{"formula": "3C-silicon carbide", "xc": "HSE06 hybrid DFT", "theoretical widest gap near the Fermi level [eV]": 2.253, "theoretical gap between filled and empty levels [eV]": 2.253, "experimental value": "band gap 2.4 eV (cubic 3C zincblende)"}
{"formula": "SrBiSbO6", "sg": "P312, trigonal", "xc": "WC", "volume [Å³ per atom]": 15.6}